Calculated properties

orthorhombic Hf2ZrTiO8 (space group Pmm2), at 15 GPa by optB88-vdW (remark: doubtful: the differences between the cells may be largely numerical noise or rounding) => electron band mass 1.24 m₀
rhombohedral Nb3Ta3PtAl (space group R3), +0.75% biaxial strain in the (0001) plane by LAK => density of states within about 0.2 eV of the Fermi energy 1.087 states/eV per atom
orthorhombic WMoSi4 (space group Cmme), +1% biaxial strain in the (010) plane by PBEsol => distance from W to its farthest first-shell neighbor 2.631 Å, strain along the (010) plane normal -0.355 %
NiAs-type PtSn (space group P63/mmc), +2% uniaxial strain along [11-20] by LDA+SOC => volume per atom 19.6 Å³/atom [experiment: unstrained PtSn (P63/mmc): volume = 19.91 Å³/atom (diffraction)]
monoclinic Li2H2SbCl (space group Pm), at 7.5 GPa by HSE06 => calculated Eg 0.00 eV
rhombohedral Ca2ZrSnO6 (space group R3m) by PBEsol => electron band mass 0.42 m₀
L12 Au3Ni (space group Pm-3m), at 4 GPa by PBE => volume per atom 15.8 Å³/atom
tetragonal AlTaSe4 (space group I41md) by PBEsol => density of states within about 0.4 eV of the Fermi energy 0.275 states/eV per atom